Calculated properties

| Formula | Symmetry | Case | experimental value | Method | Result |
|---|---|---|---|---|---|
| triclinic Li3Te4TaO12 | P1, no. 1 | -0.75% (001) biaxial strain | - | SevenNet-0 (machine-learned potential) | average volume per atom 14.6 A^3/atom |
| hexagonal SiO2 | P6_222, no. 180 | +3% (0001) biaxial strain | unstrained SiO2 (quartz, P3121): band gap = 9.0 eV (approximate) | HSE06@PBE | calculated energy gap 7.24 eV |
| monoclinic IrNi2Cu2Al5 | Cm, no. 8 | biaxially strained by +2% in the (001) plane, cell otherwise fixed | - | DFT-PBE | calculated energy gap 0.00 eV |
| rhombohedral MnFePt4Al2 | R-3m, no. 166 | - | - | DFT-PBEsol | density of states within about 0.2 eV of the Fermi energy 0.775 states/eV per atom; spin polarization P close to the Fermi level -46.41 %; maximum site-projected spin moment 3.711 Bohr magnetons |
| cubic Ag3NbSe4 | P-43m, no. 215 | - | - | HSE06@PBE | calculated energy gap 2.50 eV |
| tetragonal CdFeO2 | P4/mmm, no. 123 | - | - | DFT-PBEsol | density of states within about 0.2 eV of the Fermi energy 0.508 states/eV per atom; average Fermi velocity 3.565 10⁵ m/s; spin polarization P close to the Fermi level -63.53 %; maximum site-projected spin moment 2.890 Bohr magnetons |
| tetragonal FeGa2 | P4/mmm, no. 123 | - | - | MACE-MPA-0 (machine-learned potential) | min. optical phonon freq. at Γ (imag. as negative) 95.64 1/cm |
| rhombohedral HfZrN2 | R3m, no. 160 | - | - | DFT-PBEsol | min. optical phonon freq. at Γ (imag. as negative) 113.2 1/cm |
| α-GaN | - | - | electron mass = 0.22 m_e (300 K, experimental literature value) | DFT-PBE | effective mass of electrons 0.16 m_e |
| trigonal HfSSe | P3m1, no. 156 | -1.2% (0001) biaxial strain | - | PBE+D3(BJ) | effective mass of electrons 0.44 m_e |
| MnFeB8 | C2/m | on the lattice of MoFeB8 | - | DFT-PBE | average distance from each atom to its closest neighbor 1.835 Å; ⟨d⟩ from the Mn site to its 12 NNs 2.206 Å |
| L12 TiZn3 | Pm-3m, no. 221 | uniaxial strain ε = +1% along [110] | - | DFT (LDA) | density of states within about 0.2 eV of the Fermi energy 0.743 states/eV per atom; average Fermi velocity 3.563 10⁵ m/s; strain-induced change in total energy 0.237 meV/atom; applied uniaxial stress (σ > 0 for tension) 0.711 GPa |
| orthorhombic GaTa | Cmmm, no. 65 | uniaxial strain ε = -3% along [010] | - | DFT-PBE | length of lattice vector a 3.685 Å; b-axis lattice constant 4.289 Å; c-axis length 4.203 Å; volumetric mass density 12.53 g/cm^3; average distance from each atom to its closest neighbor 2.795 Å; shortest bond length from Ga to its first coordination sphere 2.795 Å |
| tetragonal PdNi | P4/nmm, no. 129 | - | - | DFT-r2SCAN | density of states within about 0.2 eV of the Fermi energy 0.839 states/eV per atom; average Fermi velocity 3.728 10⁵ m/s; spin polarization P close to the Fermi level -57.17 %; maximum site-projected spin moment 0.851 Bohr magnetons |
| fcc Cu | - | - | C44 = 75.3 GPa (cubic, single crystal, 298 K, adiabatic), Poisson's ratio = 0.34 (isotropic), longitudinal speed of sound = 4760 m/s (298 K, annealed), transverse speed of sound = 2250 m/s (polycrystal, ultrasonic), Debye temperature = 310 K (fcc, 298 K) | DFT-PBE | c44 79.86 GPa; Poisson's ratio (Voigt–Reuss–Hill average) 0.349; longitudinal acoustic velocity (polycrystalline average) 4.882 km s⁻¹; transverse acoustic velocity v_T in polycrystalline form 2.352 km s⁻¹; θ_D from the mean sound velocity 345.5 K |
| rhombohedral Li2CdMn3O8 | R-3m, no. 166 | -3% (11-20) biaxial strain | - | DFT-PBE | net magnetic moment μ 0.64 μB per atom |